First-principles data

* Hf4 In1 Sn1 (Cmmm): HSE12s computed band gap 0.00 eV
* double perovskite Ba$_{2}$YNbO$_{6}$, +1% [111] uniaxial strain, lateral dimensions fixed: HSE06@PBE computed band gap 4.87 eV [measured: unstrained Ba2YNbO6 (Fm-3m): band gap = 3.8 eV (powder, diffuse reflectance)]
* Sc4Hf2TlIn (P4/mmm), +1.5% biaxial strain in the (001) plane: HSE12s computed band gap 0.00 eV
* Ba1 Ca1 Cd1 Sb2 (Cmc2$_{1}$), +3% [100] uniaxial strain, lateral dimensions fixed: M11 computed band gap 5.08 eV
* P1 Pd5 (Cmme): PBEsol computed band gap 0.00 eV
* Co1 Mn1 Ni2 Pt2 (P2/m): PBEsol+SOC computed band gap 0.00 eV
* Cu2AlF5 (Immm): PBEsol (remark: doubtful: the gap is so narrow that the bands may be crossed or inverted) computed band gap 0.12 eV
* CuPN2 (I-42d), +1.6% biaxial strain in the (100) plane: GW (G0W0 from HSE06) computed band gap 3.40 eV
* CdS (R3m): HSE06 computed band gap 2.17 eV [measured: CdS (wurtzite, P63mc): band gap = 2.5 eV]
* C$_{22}$H$_{14}$ (P-1), at 1 GPa: HISS computed band gap 1.17 eV [measured: C22H14 (P-1) at ambient pressure: optical gap = 1.84 eV (single crystal, 20 K, transmission EELS)]
* Cs2HAuBr6 (I4/mmm), on the lattice of Cs2HAuI6: HSE06 computed band gap 2.26 eV
* Co1 Ga2 Hf1 (Cmcm), under biaxial strain of -1% in the (100) plane: PBEsol computed band gap 0.00 eV